Computed values

At the rVV10 level, HgGdCsSe3 (space group Cmcm) shows a heat of formation of -1.24 eV atom⁻¹.
According to LAK, AlB2-type manganese diboride has an a-axis length of 3.023 Å and a unit cell dimension c of 3.117 Å. Experiment gives it a = 3.007, c = 3.037 Å (diffraction).
According to PBE, shandite-type Sn2Co3S2 has a spin moment at the Co site of 0.36 μ_B. In the lab, it shows an ordered moment of 0.3 μB (rhombohedral shandite, for Co, earlier transport measurements as cited).
At the B3LYP level, defect chalcopyrite mercury gallium selenide (space group I-4) (on the r2SCAN+rVV10 structure) shows a calculated smallest valence-to-conduction band separation at the same k-point of 2.14 eV. In experiments on HgGa2Se4 (I-4), the smallest direct gap is 1.95 eV (thiogallate, 300 K, optical).
According to HSEsol, chalcopyrite CuAlS2 (space group I-42d) has a mean atomic volume of 18.1 Å^3/atom. Experiment gives it a volume of 18.38 Å³/atom (diffraction).
According to r2SCAN+rVV10, Ta3N5 (space group Cmcm) has a mean atomic volume of 12.7 Å^3/atom. Experiment gives it a volume of 12.73 Å³/atom (diffraction).
According to B3LYP, thallium(I) oxide (space group R-3m) (remark: it relaxed far from the starting structure) has an a-axis length of 3.652 Å and a unit cell dimension c of 72.435 Å. As measured, it has a = 3.516, c = 37.67 Å (trigonal).
According to rev-vdW-DF2, ZnCo2O4 (space group Fd-3m) has an a-axis length of 8.101 Å. Experiment gives it a = 8.11 Å (spinel structure).
According to rev-vdW-DF2, Ca5B3O9F (space group Cm) has a heat of formation of -3.17 eV atom⁻¹.
At the r²SCAN level, ZnEu2Ge2OS6 (space group P-42_1m) shows a heat of formation of -1.42 eV atom⁻¹.
According to LAK, nickel orthotellurate (space group R3) (on the r2SCAN+U structure) has a calculated bandgap of 2.07 eV. Experimentally, Ni3TeO6 (R3) has an optical gap of 2.6 eV (roughly, the onset of strong interband transitions, at 4.2 and 300 K, from optical transmittance, on a single crystal).
At the r2SCAN+rVV10 level, anduoite (ruthenium diarsenide) shows a mean atomic volume of 16.7 Å^3/atom. Experimentally, it has a volume of 16.61 Å³/atom (diffraction).